Task: estimate the DFT-PBE result for Al3PAsSb (Cm).
Answer: formation energy from the elements -0.40 eV per atom

Q: What does DFT-PBE give for NaNbO2 (P63/mmc)?
A: The volume per atom is 11.2 Å^3/atom.
Measurements on it find a volume of 11.01 Å³/atom (diffraction).

Task: estimate the DFT-PBEsol result for TlScF4 (P4/mmm).
Answer: formation energy from the elements -3.19 eV per atom

Task: estimate the DFT (LDA) result for Si3H (P-3m1) (-1% biaxial strain in the (0001) plane).
Answer: volume per atom 17.0 Å^3/atom

Task: estimate the DFT-PBE result for thortveitite-type Cd2V2O7 (-3.6% biaxial strain in (001), no Poisson relaxation).
Answer: calculated minimum direct band gap 2.562 eV

Task: estimate the DFT-r2SCAN result for TlGeI3 (R3m).
Answer: lattice parameter a 8.245 Å, cell parameter along the c axis 11.13 Å, density 5.000 g cm⁻³, mean nearest-neighbour distance 2.891 Å, shortest Ge–neighbor distance in the first coordination shell 2.750 Å and longest Ge–neighbour distance in the first coordination sphere 3.326 Å

Task: estimate the DFT-PBEsol result for Ta3Nb2C5 (Cm) (at the lattice parameters of Ta3Nb2N5).
Answer: average DOS within approximately ±0.2 eV of the Fermi level 0.706 states/eV per atom

Q: What does LAK give for ScInN2 (P4/mmm) (+1% uniaxial strain along [110], other dimensions held)?
A: The CBM effective mass is 0.14 m_0.

Task: estimate the PET-MAD-S 1.6 (machine-learned potential) result for In5P2As3 (Imm2) (-1% equibiaxial strain in (010)).
Answer: min. optical phonon freq. at Γ (imag. as negative) 45.20 1/cm

Task: estimate the r2SCAN0 result for rock-salt YbO.
Answer: calculated electronic band gap 1.46 eV
Experimentally, YbO (Fm-3m) has a band gap of 0.25 eV (film, optical absorption).

Q: What does GFN1-xTB (tight binding) give for 21R-SiC (-0.8% equibiaxial strain in (0001))?
A: The calculated minimum direct band gap is 2.965 eV.
When unstrained SiC (3C, F-43m) is measured, the smallest direct gap is 6.0 eV (298 K).

Q: What does DFT-PBEsol give for SnSi3 (P3m1)?
A: The volume per atom is 23.3 Å^3/atom.

Task: estimate the DFT-PBEsol result for CsW2C6 (Fd-3m) (at the lattice parameters of CsW2O6).
Answer: average DOS within approximately ±0.4 eV of the Fermi level 0.442 states/eV per atom

Task: estimate the DFT-r2SCAN result for Ta3C2Si (P63/mmc) (-1.5% biaxial strain in the (0001) plane).
Answer: lattice parameter a 3.112 Å, cell parameter along the c axis 18.11 Å, density 13.01 g cm⁻³, mean nearest-neighbour distance 2.272 Å, shortest C–neighbor distance in the first coordination shell 2.184 Å and longest C–neighbour distance in the first coordination sphere 2.222 Å

Task: estimate the DFT-PBEsol result for GeSiO4 (I-4) (+1.2% equibiaxial strain in (110)).
Answer: volume per atom 15.7 Å^3/atom

Task: estimate the DFT-PBEsol result for Mn2PtPd (Pmmm) (+3.6% uniaxial strain along [100], other dimensions held).
Answer: mean nearest-neighbour distance 2.697 Å, shortest Pt–neighbor distance in the first coordination shell 2.694 Å and longest Pt–neighbour distance in the first coordination sphere 2.855 Å

Q: What does PET-OMAD-S (machine-learned potential) give for CuAl2-type Zr2Ni (+3% biaxial strain in (001), no Poisson relaxation)?
A: The E_strained − E_unstrained is 24.89 meV atom⁻¹ and the average in-plane normal stress (+ tensile, − compressive) is 7.145 GPa.

Task: estimate the DFT-r2SCAN result for Ta2SiGe (Pmm2) (+0.5% uniaxial strain along [010]).
Answer: volume per atom 16.3 Å^3/atom

Q: What does r2SCAN+rVV10 give for wurtzite AlSb (remark: without LO-TO splitting)?
A: The highest optical phonon frequency at Γ is 327 1/cm.
When AlSb (F-43m) is measured, the highest zone-centre phonon is 319 cm⁻¹ (infrared reststrahlen reflectivity).

Task: estimate the DFT-PBE result for Ir2NiCu (P-6m2).
Answer: density 15.79 g cm⁻³, mean nearest-neighbour distance 2.611 Å, lattice parameter a 2.690 Å, cell parameter along the c axis 8.504 Å and average distance from the Ir site to its 12 nearest neighbors 2.661 Å

Task: estimate the GFN1-xTB (tight binding) result for TiO2 (P3121).
Answer: volume per atom 17.0 Å^3/atom
When TiO2 (P42/mnm) is measured, the volume is 10.38 Å³/atom (diffraction).

Q: What does DFT-PBEsol give for Co3PdGeSi3 (Pm)?
A: The average distance from the Pd site to its 10 nearest neighbors is 2.581 Å.

Q: What does DFT-PBEsol give for W2HfSnSe8 (C2/m)?
A: The average distance from the Se site to its 3 nearest neighbors is 2.622 Å.

Q: What does mBJ give for Hf3ZrO8 (P-4m2) (-3% equibiaxial strain in (001)) (remark: doubtful)?
A: The harmonic mean of the directional hole effective masses is 1.496 m_0.

Q: What does DFT-PBE give for MgY2Te4 (P-6m2) (-1% biaxial strain in the (0001) plane)?
A: The lattice parameter a is 5.169 Å, the cell parameter along the c axis is 12.17 Å, the density is 4.200 g cm⁻³, the mean nearest-neighbour distance is 2.882 Å, the shortest Mg–neighbor distance in the first coordination shell is 2.906 Å and the longest Mg–neighbour distance in the first coordination sphere is 2.985 Å.

Q: What does LAK give for Hf2TaC2N (P-3m1) (remark: doubtful: it includes the strain energy of another functional's geometry)?
A: The formation energy from the elements is -1.26 eV per atom.

Task: estimate the DFT (LDA) result for Sn3SiGe2 (Imm2) (-1% equibiaxial strain in (001)) (remark: doubtful).
Answer: average DOS within approximately ±0.2 eV of the Fermi level 0.054 states/eV per atom

Task: estimate the DFT-PBEsol result for CdMg4S3Se2 (R3m).
Answer: volume per atom 24.4 Å^3/atom

Q: What does GW (G0W0 from PBE) give for monoclinic HfO2?
A: The calculated minimum direct band gap is 5.642 eV.
Measurements on it find a smallest direct gap of 5.61 eV (monoclinic, powder, 300 K, diffuse reflectance).

Task: estimate the rev-vdW-DF2 result for W2SeTe3 (P3m1).
Answer: relative energy taking the Imm2 atomic ordering with 36% unlike-species pairs as zero 4.312 meV atom⁻¹

Q: What does RPBE give for an atomically thin sheet of MoO2 (under an in-plane biaxial strain of +1%)?
A: The conduction band minimum below the vacuum level is 5.81 eV.

Q: What does DFT-PBE give for AlCo3 (P-6m2)?
A: The density is 7.321 g cm⁻³, the mean nearest-neighbour distance is 2.465 Å, the lattice parameter a is 2.601 Å, the cell parameter along the c axis is 7.889 Å and the average distance from the Al site to its 12 nearest neighbors is 2.554 Å.